Simulation summary

Compound	Symmetry	System	Functional	Remark	Result	experiment
trigonal Zn4Se3Te	No. 156	-	SevenNet-l3i5 (machine-learned potential)	-	GH 18.46 GPa; Hill-averaged Young's modulus 49.48 GPa; C11 75.10 GPa; C12 42.86 GPa; C13 32.55 GPa; C33 99.96 GPa	-
monoclinic Au3AgSb	No. 10	-	PBEsol	-	calculated bandgap 0.00 eV	-
orthorhombic FeSbO4 (iron(III) antimonate)	No. 22	+0.8% biaxial strain in the (100) plane	LDA+U	-	maximum atom-resolved spin moment 4.012 Bohr magnetons	-
trigonal Se (selenium)	No. 152	+3% biaxial strain in the (0001) plane, other dimensions held	PBE+D3(BJ)	-	mh* (harmonic average over directions) 0.300 mₑ; ΔE vs. the undeformed cell 5.241 meV/atom; mean in-plane stress σ∥ (positive = tensile) 1.028 GPa	unstrained Se (trigonal, P3121): hole mass 1.4 m_e (density-of-states)
trigonal Te (tellurium)	No. 152	-	LDA	doubtful	GH 26.15 GPa; Hill-averaged Young's modulus 64.78 GPa; C11 61.09 GPa; C12 15.04 GPa; C13 37.83 GPa; C33 97.23 GPa	shear modulus 16 GPa (trigonal), Young's modulus 41 GPa, C11 32.7 GPa (single crystal, 295 K, sound velocity), C12 8.6 GPa (trigonal, adiabatic), C13 25 GPa (trigonal, single crystal), C33 72.2 GPa (single crystal, 295 K, sound velocity)
PbF2	Fm-3m	-	LDA	without LO-TO splitting	highest optical phonon frequency at Γ 261 cm-1	highest zone-centre phonon 257 cm⁻¹ (300 K, Raman scattering)
trigonal W2Se3Te	No. 156	-	PW91	doubtful: it includes the strain energy of another functional's geometry	formation energy -0.37 eV atom⁻¹	-
KNbSe2	P63/mmc	-1% biaxial strain in the (0001) plane	PET-OMAD-S (machine-learned potential)	-	ΔE vs. the undeformed cell 2.008 meV/atom; mean in-plane stress σ∥ (positive = tensile) -1.480 GPa	-
tetragonal Bi2O2Te (bismuth oxytelluride)	No. 139	-	MACE-MPA-0 (machine-learned potential)	-	volume 20.6 A^3/atom	-
BiSbS3	-	sheet, +6% biaxial strain in its plane	HSE06@PBE	-	calculated Eg (direct) 1.722 eV	-
rhombohedral PbSiPAs	No. 160	at 8 GPa	rev-vdW-DF2	-	volume change -10.75 %	-
tetragonal BeO (beryllia)	No. 136	-	HSE06@PBE	-	calculated Eg (direct) 9.100 eV	BeO (wurtzite, P63mc): band gap 10.63 eV (77 K, direct)
cubic LaGeAlTiO6	No. 216	-	r2SCAN	-	volume 11.1 A^3/atom	-
tetragonal Pb2HfZrO6	No. 123	at 9 GPa	PBEsol	-	volume 13.4 A^3/atom	-
WCu	P4/mmm	-	PBE	-	volume 14.0 A^3/atom	-
rhombohedral AlGaMgO4	No. 160	-	LDA	-	volume 10.2 A^3/atom	-
trigonal AgInOS	No. 156	-	PBEsol	-	lattice parameter along the a axis 3.729 Å; cell length c 6.373 Å; volumetric mass density 5.859 g/cm3; avg. NN distance rNN 2.295 Å	-
WS2	-	sheet, -1% biaxial strain in its plane	HSE06	-	calculated Eg (direct) 2.588 eV	-
HfZrTi2O8	C2/m	-1% biaxial strain in the (100) plane	PBEsol	-	volume 11.3 A^3/atom	-
cubic aluminium phosphide	-	-	PBE	-	mean clamped-ion dielectric constant 8.147; directionally averaged long-wavelength refractive index 2.854; linear birefringence (e-ray index minus o-ray index) 0.000	electronic permittivity 7.5 (sphalerite, derived from refractive index measurements), refractive index 3 (zincblende, at 500 nm)
orthorhombic MnFePtCo	No. 47	-	r²SCAN+rVV10	-	calculated bandgap 0.00 eV	-
tetragonal LiMg6GaO8	No. 123	-1% uniaxial strain along [110]	PBE	-	low-frequency dielectric constant 15.0	-
orthorhombic Hf3ZrN2	No. 38	-1% biaxial strain in the (001) plane	PET-OMAD-S (machine-learned potential)	-	volume 15.0 A^3/atom	-
rhombohedral VW2N3	No. 155	+2.4% biaxial strain in the (0001) plane, other dimensions held	LDA	-	avg. NN distance rNN 2.141 Å; shortest V nearest-neighbour distance 2.134 Å; d_max from V to its first coordination shell 2.148 Å	-